crystal, space group, case, functional, volume [Å³/atom], lab value
La4Al3Cd, "C2/m, #12", -, DFT-PBEsol, 26.0, -
Mg3BN3, P4/mmm, +0.75% biaxial strain in the (100) plane, DFT (LDA), 10.5, unstrained Mg3BN3 (P63/mmc): volume 12.46 Å³/atom (diffraction)
Cd2HgZnS4, "P1, #1", -, SevenNet-0 (machine-learned potential), 24.9, -
L10 FeNi, P4/mmm, -, PET-OMat-S (machine-learned potential), 11.2, volume 11.49 Å³/atom (diffraction)
Fe2AgGa3, "P4/mmm, #123", spin-unpolarized, DFT-r2SCAN, 13.3, -
MoWCoNi2Si4, "C2, #5", pressure: 8 GPa, PET-MAD-S 1.6 (machine-learned potential), 13.4, -
Sc3GaO, "C2/c, #15", -, DFT-PBEsol, 17.4, -
Co3CuAl3, "R3m, #160", +3% uniaxial deformation along [0001], PET-OMat-S (machine-learned potential), 12.9, -
Ni2PdCuIn2, "P-6m2, #187", -, DFT-r2SCAN, 14.9, -
Ga2In2B2AsSb5, Pmm2, at 1.5 GPa, DFT-r2SCAN, 25.1, -
Zr2SOH2Br2, "Pm, #6", -, DFT (LDA), 16.3, -
HgCd3S3Te, "P3m1, #156", -, Stillinger-Weber (force field), 26.9, -
TaRu8, "I4/mmm, #139", +1% uniaxial deformation along [001], PET-OMat-S (machine-learned potential), 14.3, -
TaW5Cr, Fmm2, -, DFT-HSE06, 15.5, -
BaP2HfO6, "R-3, #148", -, DFT-PBEsol, 14.7, -
Lu2ScInN, "P4/mmm, #123", -, PET-OMat-S (machine-learned potential), 19.7, -